cubic Cs₂KVBr₆ [Fm3̄m] / GGA-PBEsol / volume 34.8 Å³ per atom
monoclinic Sn₇Si [Cm] / r²SCAN-L / calculated energy gap 0.00 eV
hexagonal Mg₄IrPtIn₂ [P6̄m2] / MACE-MPA-0 (machine-learned potential) / bulk elastic modulus 80 GPa
orthorhombic Sr₄Sn₃Si [Pmm2] / r²SCAN / mean density of states in a window of roughly ±0.2 eV centred on EF 0.354 states/eV per atom
trigonal Ac₂SiI₂ [P3̄m1], -1% biaxial strain in the (0001) plane / r²SCANh / calculated energy gap 0.85 eV
monoclinic Y₂Ag₂Al₃ [C2/m] / r²SCAN / cell parameter a 10.62 Å / b-axis length 4.394 Å / c-axis length 6.796 Å / calculated density 5.492 g/cm3 / mean NN distance 2.781 Å / angle β between the conventional lattice vectors a and c 115.2 deg
Rh7Ni5 [Pmm2] / N12 / mean density of states in a window of roughly ±0.4 eV centred on EF 1.709 states/eV per atom / spin polarization P close to the Fermi level -8.01 % / maximum site-projected spin moment 0.498 Bohr magnetons
hexagonal hafnium disilicide [P6₂22], on the lattice of TiSi2 / GGA-PBEsol / mean density of states in a window of roughly ±0.2 eV centred on EF 0.321 states/eV per atom
2H-YCuO2 [P63/mmc], +2.4% biaxial strain in the (10-10) plane / MVS (remark: doubtful) / orientationally averaged effective hole mass (harmonic average) 1.945 m_0
C5H4N2O2 [P21/m] / HSE06+D3(BJ) / calculated minimum direct band gap 4.444 eV
trigonal Re₂SSe₃ [P3m1] / rev-vdW-DF2 (remark: doubtful: it relaxed to a cell whose proportions differ from the given one's by over 8%) / bulk elastic modulus 44 GPa
tetragonal Mg₂Mo₄NiRh₅ [I4/mmm], -2% biaxial strain in the (001) plane / r²SCAN (remark: doubtful) / E_strain 13.76 meV per atom
tetragonal SiSeS [P4/mbm] / mBEEF / mean density of states in a window of roughly ±0.4 eV centred on EF 0.162 states/eV per atom
cubic Mg₆PbO₈ [Fm3̄m] / GGA-PBEsol (remark: without LO-TO splitting) / maximum zone-center phonon frequency (no LO-TO splitting) 576 cm^-1
tetragonal FrLiHgSe₂ [I4̄m2] / GGA-PBEsol / lowest zone-center optical phonon frequency (negative if imaginary) 39.97 cm^-1 / onset energy of strong light absorption (abs. coeff. 10/μm) 2.041 eV / R(589 nm) 28.93 % / n(589 nm) 3.214 / k (589 nm) 0.576 / n(193 nm) 1.551
monoclinic ferrocene (C₁₀H₁₀Fe), at 4 GPa / evGW0@r²SCAN / calculated minimum direct band gap 5.003 eV
monoclinic Ag₂ZnAlTe₄ [C2] / HSE03 / mean density of states in a window of roughly ±0.4 eV centred on EF 0.494 states/eV per atom
monoclinic silicon(IV) oxide [P2₁/c], -1.5% biaxial strain in the (100) plane / non-SCC DFTB (tight binding) / volume 14.9 Å³ per atom; vs observed: unstrained SiO2 (P3221): volume 12.54 Å³/atom (diffraction)
tetragonal Hf₄Ru₅In [P4/mmm] / HSE / volume 16.7 Å³ per atom
tetragonal NaCuBi₂O₂S₂ [P4̄m2] / LDA / formation energy per atom -0.96 eV atom⁻¹
monoclinic Zr₄HfAlN₆ [C2/m], +0.5% biaxial strain in the (001) plane / r²SCAN / mean density of states in a window of roughly ±0.4 eV centred on EF 0.254 states/eV per atom / E_strain 0.734 meV per atom / mean in-plane stress (negative in compression) 1.864 GPa
orthorhombic TaTiCo₆ [Pmm2], -2% biaxial strain in the (001) plane / PBEsol+DMFT / calculated energy gap 0.00 eV
hexagonal URuGa [P6̄2m], +0.75% uniaxial strain along [0001] / PET-OMat-S (machine-learned potential) / volume 18.2 Å³ per atom
tetragonal Hf₂ZrPbO₈ [P4̄2m] / r²SCAN / onset energy of strong light absorption (abs. coeff. 10/μm) 3.259 eV / R(589 nm) 17.32 % / n(589 nm) 2.425 / k (589 nm) 0.000 / n(193 nm) 2.655 / k (193 nm) 0.888
monoclinic CaIn₂I₄ [C2/m] / HSE (remark: doubtful: it includes the strain energy of another functional's geometry) / formation energy per atom -1.10 eV atom⁻¹
cubic Co₇Cu [Fm3̄m] / PBEsol+SOC / mean density of states in a window of roughly ±0.2 eV centred on EF 1.237 states/eV per atom / maximum site-projected spin moment 1.622 Bohr magnetons / highest atom-resolved orbital moment mL in absolute value 0.076 Bohr magnetons
rhombohedral NaNdO₂ [R3̄m], at 9 GPa / MACE-MPA-0 (machine-learned potential) / volume 14.2 Å³ per atom
TaTiNbW4Cr [R-3m], R-3m order with 0% unlike pairs / MACE-MPA-0 (machine-learned potential) / formation energy per atom 0.00 eV atom⁻¹
cubic Fe₈Co₄PbGe₃ [P4̄3m] / HSE / mean density of states in a window of roughly ±0.4 eV centred on EF 0.332 states/eV per atom / spin polarization P close to the Fermi level -35.18 % / maximum site-projected spin moment 3.237 Bohr magnetons
rhombohedral Nb₂Co₃Cu [R3̄m], -2% biaxial strain in the (10-10) plane / HSE / volume 12.3 Å³ per atom
orthorhombic Mn₃FeCo₂Ni₆ [Pmm2], -1% biaxial strain in the (001) plane / HSE / magnetization M 1.79 μ_B/atom
monoclinic MoAu₅ [P2/m] / LDA / calculated energy gap 0.00 eV